Ta2Co (I4/mcm) was studied in EAM (force field), where its mean atomic volume equals 15.7 Å³ per atom. In the lab, it shows a volume of 15.49 Å³/atom (diffraction). A two-dimensional structure of MoReSe4 was studied in PW91, where its density of electronic states g(E) within roughly 0.2 eV on either side of the Fermi level equals 0.484 states/eV per atom. Within HSE06@PBE, berlinite AlPO4 ((0001)-plane biaxial strain: +2%, cell clamped out of plane) is found to have a calculated bandgap of 7.26 eV. When unstrained AlPO4 (phase not stated) is measured, the optical gap is 8.1 eV. ScAlO3 (Cc) was studied in PBE, where its calculated lowest direct bandgap equals 4.195 eV. Rb2Se3 (Cmc21) (ε_[010] = -2.25%, uniaxial) was studied in PBEsol, where its maximum first-shell Rb–neighbour separation r_max equals 3.892 angstrom and its avg. transverse strain ε_T equals 0.687 %. zincblende Si0.5Ge0.5 (F-43m) was studied in GW (G0W0@PBE), where its calculated bandgap equals 1.03 eV. Measurements on Si0.5Ge0.5 (alloy, amorphous) find an optical gap of 1.43 eV (film, hydrogenated a-Si,Ge:H, about 50 at.% Ge, magnetron sputtered, Tauc plot). ordered Zn0.5Mg0.5Se0.5Te0.5 (P3m1) was studied in PBE, where its mean atomic volume equals 28.6 Å³ per atom. Within PBE+U, Rb2MgCoF6 (P4/mmm) is found to have an enthalpy of formation of -3.08 eV/atom. Li3RuC4 (Immm) (on the lattice of Sc3RuC4) was studied in PBEsol, where its ⟨d_NN⟩ equals 1.788 angstrom and its average distance from the Li site to its first coordination shell equals 2.399 angstrom. Within PBE, ordered Sn0.125Ge0.875 (Cm) ((001) in-plane biaxial strain of -2%) is found to have a mean atomic volume of 25.0 Å³ per atom. Within PW91, PbCuSe2 (P4/mmm) is found to have a density of electronic states g(E) within roughly 0.2 eV on either side of the Fermi level of 0.599 states/eV per atom and a mean carrier speed at the Fermi energy of 5.121 10⁵ m/s. double perovskite Ba2YNbO6 ((111) in-plane biaxial strain of -1%) was studied in rev-vdW-DF2 (remark: doubtful: the result may have an error that comes from the set-up or the analysis), where its conduction-band effective mass equals 0.64 m_e.